Computed values

compound	symmetry	system	functional	remark	atomic volume [Å³/atom]	measured
Ca$_{5}$Bi$_{2}$O$_{2}$	P4/mmm	(001)-plane biaxial strain: +1.2%	PET-MAD-S 1.6 (machine-learned potential)	-	24.7	-
PbHgZnTe3	I4mm	-	PET-MAD-S 1.6 (machine-learned potential)	-	29.3	-
PtTi$_{4}$Al$_{5}$	P4/m	-	DFT-PBEsol	-	15.5	-
OsTlBr$_{6}$	R$\bar{3}$m	uniaxial strain ε = +0.75% along [11$\bar{2}$0]	DFT-r2SCAN	-	32.3	-
Al$_{4}$ZrTiO$_{10}$	Amm2	-	DFT-r2SCAN	-	10.6	-
Hf$_{2}$Zr$_{2}$Pt$_{3}$Au	P1	-	PET-MAD-S 1.6 (machine-learned potential)	-	19.3	-
Ba$_{2}$Ca$_{2}$Cd$_{2}$AsPBi$_{2}$	Cm	-	DFT-PBEsol	-	30.1	-
K$_{2}$Li$_{3}$Br$_{5}$	C2/m	-	DFT-r2SCAN	-	27.1	-
CrWP$_{8}$	C2	-	DFT-r2SCAN	-	15.6	-
Hf$_{2}$WSi$_{2}$Ge	Cmmm	-	DFT-HSE06	-	16.6	-
SnGeBi4Te8	Cm	+3% uniaxial strain along [010]	MACE-MPA-0+D3(BJ) (machine-learned potential)	-	32.8	-
Ge3Si2C	Cm	-	GFN1-xTB (tight binding)	-	18.8	-
AuCuBr$_{6}$	R$\bar{3}$	(0001)-plane biaxial strain: -1%	DFT-PBEsol	-	25.9	-
Sc$_{4}$P$_{2}$Se$_{3}$	C2/m	-	BEEF-vdW	-	23.2	-
UCo$_{6}$Ge$_{6}$	P6/mmm	uniaxial strain ε = +1.6% along [11$\bar{2}$0]	MACE-MPA-0 (machine-learned potential)	-	13.7	-
CaZnSn	P63/mmc	-	DFT-HSE06	-	25.4	CaZnSn (P63mc): volume 23.86 Å³/atom (diffraction)
Ti$_{2}$Nb$_{5}$	C2/m	-	MACE-MPA-0 (machine-learned potential)	-	18.1	-
Ti$_{2}$P$_{2}$O$_{9}$	P2$_{1}$/c	uniaxial strain ε = -1.6% along [010]	DFT-HSE06	-	15.2	unstrained Ti2P2O9 (P-1): volume 14.88 Å³/atom (diffraction)
Hf$_{4}$Mo	R$\bar{3}$m	-	optPBE-vdW	-	20.8	-
Mg5SSe4	Immm	-	DFT-PBEsol	-	19.6	-
Cs$_{2}$NiBrCl$_{5}$	I4mm	(001)-plane biaxial strain: +1.2%	DFT-r2SCAN	-	30.5	-
Pt$_{4}$S	P$\bar{4}$2$_{1}$c	at p = 2.5 GPa	DFT-PBEsol	-	14.8	-
Cs$_{2}$NaCoC$_{6}$N$_{6}$	Fm$\bar{3}$m	(001)-plane biaxial strain: +3.6%	MACE-MPA-0 (machine-learned potential)	-	22.1	-
Ta$_{3}$Hf$_{2}$W$_{3}$	Immm	-	DFT-HSE06	-	18.1	-
BaCaMnCoO$_{5}$	I4/mmm	uniaxial strain ε = +1% along [001]	DFT-PBEsol	doubtful	11.8	-
ScO2	P42/mnm	-	DFT (LDA)	-	12.1	-
Cs$_{5}$AuO$_{2}$Se	P4/mmm	-	DFT-PBEsol	-	36.3	-
chalcopyrite CdGeAs2	I-42d	at 0.5 GPa	PBEsol+D3	-	24.1	-
ZrNiGe$_{2}$	P4/nmm	-	MACE-MPA-0 (machine-learned potential)	-	16.4	-
Ga$_{2}$TeSe	P6$_{3}$mc	-	DFT (LDA)	-	26.2	-
Ta$_{4}$CoCu$_{3}$Al$_{4}$	Amm2	at p = 15 GPa	EAM (force field)	-	13.7	-
GaSb	-	-	DFT (LDA)	-	27.6	-